DFT results

crystal & space group & case & functional & remark & result & expt. \\
\hline
IrTaSi & Pnma & substitutional Pb on the Ir site, 1-in-8 replacement & vdW-DF3-opt1 & doubtful: it includes the strain energy of another functional's geometry & energy of substitution 6.07 eV & - \\
Zr3In2Al & P4/mmm & (110) surface, 6.5 Å film & DFT-PBEsol & - & D(E) averaged from about 0.2 eV below to about 0.2 eV above E$_{F}$ 1.103 states/eV per atom & - \\
CrBaS$_{2}$ & P4/nmm & (100) surface, 11.4 Å slab & DFT-PBEsol & - & E$_{surf}$ 0.66 J m⁻² & - \\
barium metaniobate & C2/m & (110) surface, 10.8 Å slab & HISS & - & calculated direct gap E$_{g}$,dir 6.160 eV & bulk BaNb2O6 (C2221): band gap 3.77 eV (powder, diffuse reflectance) \\
HgBaKSb & F-43m & - & DFT-PBEsol & - & hole effective mass (harmonic mean over directions) 0.393 m₀; G$_{Hill}$ 16.20 GPa; Hill Young's modulus E$_{H}$ 40.24 GPa; single-crystal elastic constant C11 42.95 GPa; single-crystal elastic constant C12 17.54 GPa & - \\
IrCa$_{2}$O$_{4}$ & Cmmm & - & SevenNet-0 (machine-learned potential) & - & atomic volume 14.7 Å³/atom & IrCa2O4 (P-62m): volume 11.70 Å³/atom (diffraction) \\
Ga$_{3}$AgBa$_{2}$ & Fmmm & substitutional Rb on the Ba site (next to 2 Ag and 10 Ga), 1-in-8 replacement & DFT-HSE06 & - & energy of substitution 1.73 eV & - \\
KCaClBr2 & Cmcm & (110) surface, 12.1 Å film & DFT-PBEsol & - & ionization energy 6.47 eV & - \\
Zn$_{2}$Pt$_{3}$ & P4/mmm & (110) surface, 7.9 Å slab & DFT-PBEsol & - & calculated band gap E$_{g}$ 0.00 eV & - \\
LaMgSi$_{2}$ & I4$_{1}$/amd & substitutional Gd on the La site, 1-in-8 replacement & DFT-PBEsol & - & D(E) averaged from about 0.4 eV below to about 0.4 eV above E$_{F}$ 0.338 states/eV per atom; spin polarisation near the Fermi level -19.70 %; total spin magnetic moment of the cell 6.934 μ_B; largest atomic spin magnetic moment 6.971 μ_B & - \\
GaGeSe & R-3m & free-standing 2D crystal, layer number N = 1 & SCAN+rVV10 & - & ionization energy 5.14 eV & - \\
Rh$_{2}$IrW & Amm2 & - & HISS & - & D(E) averaged from about 0.4 eV below to about 0.4 eV above E$_{F}$ 0.481 states/eV per atom & - \\
WNbTa$_{2}$C$_{3}$ & R3m & - & DFT-PBEsol & - & frequency of the lowest Γ-point optical mode (negative values denote imaginary frequencies) 70.78 1/cm & - \\
1T-zirconium ditelluride & - & substitutional K on the Zr site, 1-in-9 replacement & DFT (LDA) & doubtful: it includes the strain energy of another functional's geometry & energy of substitution 2.93 eV & - \\
Nb$_{3}$N & Pnma & (001) surface, 8.1 Å slab & DFT-PBEsol & - & WF 3.66 eV & - \\
Bi$_{2}$Mg$_{4}$N & I4/mmm & (100) surface, 8.7 Å slab & DFT-r2SCAN & - & WF 4.22 eV & - \\
tantalum diboride & P-3m1 & substitutional Mg on the Ta site, 1-in-18 replacement & DFT-PBEsol & - & energy of substitution 0.64 eV & - \\
GaTa$_{4}$Te$_{4}$Se$_{4}$ & F-43m & substitutional Al on the Ga site, 1-in-4 replacement & HISS & - & D(E) averaged from about 0.4 eV below to about 0.4 eV above E$_{F}$ 0.533 states/eV per atom & - \\
Sc2RhZn & Fm-3m & (110) surface, 11.5 Å film & DFT-PBEsol & - & calculated band gap E$_{g}$ 0.00 eV & - \\
AgF3 & Pnma & (100) surface, 8.6 Å film & DFT-PBEsol & - & D(E) averaged from about 0.2 eV below to about 0.2 eV above E$_{F}$ 0.347 states/eV per atom & - \\
A15 IrCr$_{3}$ & - & substitutional Sn on the Ir site, 1-in-8 replacement & DFT-r2SCAN & - & D(E) averaged from about 0.4 eV below to about 0.4 eV above E$_{F}$ 1.196 states/eV per atom & - \\
SnCuBa & C2/m & (110) surface, 8.3 Å slab & DFT-PBEsol & - & WF 2.59 eV & - \\
Pd$_{2}$ZrSr & P4/mmm & (110) surface, 4.8 Å slab & HISS & doubtful & D(E) averaged from about 0.2 eV below to about 0.2 eV above E$_{F}$ 0.501 states/eV per atom & - \\
Al$_{6}$NbTi & C2/m & (010) surface, 7.6 Å slab & PET-OMat-S (machine-learned potential) & - & E$_{surf}$ 1.81 J m⁻² & - \\
CaZn11 & I41/amd & Ag substituting for Zn (site 1 of 3), 1 in 22 & DFT-PBEsol & - & D(E) averaged from about 0.4 eV below to about 0.4 eV above E$_{F}$ 0.205 states/eV per atom & - \\
Ga$_{2}$CuAgTeSe$_{3}$ & P1 & - & DFT-r2SCAN & - & incompressibility 59 GPa & - \\
Ta5VCN5 & P3m1 & Sn substituting for V, 1 in 4 & TM & doubtful: it includes the strain energy of another functional's geometry & energy of substitution 4.88 eV & - \\
Th2S2SeH2 & - & Ce substituting for Th in a sheet, 25% Ce & r2SCAN+D4 & doubtful & ionization energy 7.54 eV & - \\
Ga3AlAs2Sb2 & Cm & (010) surface, 10.5 Å film & DFT-HSE06 & - & ionization energy 5.15 eV & - \\
Zn$_{2}$BaGeSi & I4mm & neutral Si antisite on the Zn site, 25-atom supercell, referenced to the pure elements & r2SCAN+SOC & - & formation energy E$_{f}$ 1.18 eV & - \\
Ga$_{12}$Mg & Im-3 & neutral Ga self-interstitial, 26-atom simulation cell & OFR2 & - & D(E) averaged from about 0.4 eV below to about 0.4 eV above E$_{F}$ 0.367 states/eV per atom & - \\
AlWO$_{4}$ & Cmmm & - & rMS-RPBEl & - & D(E) averaged from about 0.4 eV below to about 0.4 eV above E$_{F}$ 0.185 states/eV per atom & - \\